| Compound | Symmetry | Theory | Spin moment of osmium [Bohr magnetons] | experiment |
|---|---|---|---|---|
| LiCa3OsO6 | R-3c | DFT-PBE | 1.23 | ordered moment 2.2 μB (for Os, neutron powder diffraction) |
| CsOs2O6 | Fd-3m | hybrid DFT (HSE06) | 1.05 | - |
| perovskite NaOsO3 | - | optB86b-vdW | 0.70 | ordered moment 1 μB (perovskite, for Os) |
| beta-pyrochlore RbOs2O6 | - | MS2 | 0.00 | - |
| C14 ScOs2 | - | AM05 | 0.00 | - |
| C14 LaOs2 | - | optB86b-vdW | 0.00 | - |
| pyrochlore KOs2O6 | - | DFT-PBEsol | 0.00 | - |
| C14 YOs2 | P63/mmc | BEEF-vdW | 0.00 | - |
| OsO2 | P42/mnm | DFT (LDA) | 0.00 | - |